Simulation summary

GFN1-xTB (tight binding) predicts that AlB4N4As (#8) has an elastic Debye temperature of 471.1 K. CHGNet 0.3.0 (machine-learned potential) predicts that cubic CsGeCl3 (Pm-3m) (remark: without LO-TO splitting) has a top optical phonon of 90 cm-1. Measurements on CsGeCl3 (R3m) find a highest zone-centre phonon of 237 cm⁻¹ (powder, unpolarised Raman). PBE predicts that GeSi2N4 (#122) has a volume of 10 Å³/atom. HSE06 gives W3MoO12 (#25) a theoretical band gap of 1.5 eV. LDA gives ScSb3STe5 (#160) a theoretical band gap of 0.3 eV. MACE-MPA-0 (machine-learned potential) gives RuCoNi2Si8 (#166) ((11-20) in-plane biaxial strain of +1.2%) a volume of 14 Å³/atom. SevenNet-0 (machine-learned potential) predicts that Th2Cu (#140) has an energy of formation of -0.1 eV/atom. PBE predicts that Al4P2AsSb (#111) (-3.6% axial strain along [110] at fixed cross-section) has an energy relative to the unstrained cell of 13.17 meV/atom and a uniaxial stress, positive in tension of -5.020 GPa. r²SCAN predicts that LaSc2S4Cl (#123) has a bulk modulus of 59 GPa. r²SCAN predicts that a sheet of BiSbSe3 (+1% biaxial strain in its plane) (remark: doubtful) has an electron affinity of 5.1 eV. PET-OMAD-S (machine-learned potential) gives NbTi4N5 (#166) (remark: without LO-TO splitting) a top optical phonon of 616 cm-1. r²SCAN gives SnGe (#186) (under uniaxial strain of -0.8% in the [11-20] direction) (remark: without LO-TO splitting) a top optical phonon of 238 cm-1. r²SCAN predicts that HfSc3N4 (#221) (under uniaxial strain of +3% in the [001] direction) (remark: without LO-TO splitting) has a top optical phonon of 550 cm-1. PET-OMat-S (machine-learned potential) predicts that KLaSiS4 (#11) ((001) in-plane biaxial strain of +2.4%) has a volume of 28 Å³/atom. PBE gives KLiSO (#156) a mean electron mass of 0.84 m_e. HSE06@PBE predicts that PbSnO2 (#129) ((001) in-plane biaxial strain of +0.8%) has a theoretical band gap of 1.4 eV. PBE predicts that Pb6Se5Te (#156) has an elastic constant C44 of 10.08 GPa. MACE-MPA-0 (machine-learned potential) predicts that CoAuSn2 (#164) has an elastic constant C44 of 40.16 GPa, a Poisson's ratio (Hill average) of 0.324, a longitudinal speed of sound in a polycrystal of 3.811 km/s, a transverse speed of sound in a polycrystal of 1.944 km/s and an elastic Debye temperature of 239.5 K. optB88-vdW predicts that GeSnSSe (#160) has a lowest optical phonon at the zone centre (negative if imaginary) of 62.87 cm⁻¹. r²SCAN predicts that Ag2CdTiO4 (P-3m1) has a density of states within about 0.2 eV of the Fermi level of 0.872 states/eV per atom. MACE-MPA-0 (machine-learned potential) predicts that PdAg5Sn2 (#25) ((100) in-plane biaxial strain of +3%) has an energy relative to the unstrained cell of 9.120 meV/atom and a mean in-plane stress, positive in tension of 2.428 GPa. PBEsol predicts that InBSH4 (#216) has a density of states within about 0.2 eV of the Fermi level of 0.113 states/eV per atom. PBE+D3(BJ) predicts that vanadium disulfide (#164) ((0001) in-plane biaxial strain of +1.2%) has a strain normal to the (0001) plane of -0.677 %. MACE-MPA-0 (machine-learned potential) gives bismuth nickelate (#161) ((0001) in-plane biaxial strain of +0.8%) (remark: doubtful: it relaxed to a cell whose proportions differ from the given one's by over 8%) a volume of 13 Å³/atom.